DFT results

compound	symmetry	system	measured	functional	mean atomic volume [Å³ per atom]
trigonal TaNbN (tantalum niobium nitride)	#156	-	-	GGA-PBEsol	13.3
tetragonal intermetallic TiAg	#129	-	TiAg (P4/mmm): volume = 17.17 Å³/atom (diffraction)	GGA-PBEsol	16.4
monoclinic Ge4SSe2Te	#6	uniaxial strain ε = -2% along [010]	-	rev-vdW-DF2	24.2
tetrataenite (FeNi)	-	+0.75% biaxial strain parallel to (001)	unstrained FeNi (P4/mmm): volume = 11.49 Å³/atom (diffraction)	GGA-PBEsol	11.0
t-Te	-	-	volume = 34.00 Å³/atom (diffraction)	GGA-PBE	35.0
monoclinic Cu2GaAlO4 (copper gallium aluminum oxide)	#10	-	-	GGA-PBEsol	10.4
Y4IrCuZn2	R-3m	-	-	GGA-PBEsol	20.7
monoclinic In3GaAlSb5 (indium gallium aluminum antimonide)	#8	uniaxial strain ε = +1% along [100]	-	GGA-PBE	34.0
Na	Im-3m	-	volume = 37.71 Å³/atom (5 K, diffraction)	optB88-vdW	35.6
hexagonal intermetallic Ag3In	#187	-	Ag3In (Pm-3m): volume = 17.79 Å³/atom (diffraction)	GGA-PBE	19.5
orthorhombic W3O8 (tungsten oxide)	#65	-0.75% biaxial strain parallel to (001)	-	AM05	11.2
cubic MgO (magnesium oxide)	#225	-	volume = 9.34 Å³/atom (300 K, diffraction)	PBE+D3(BJ)	9.6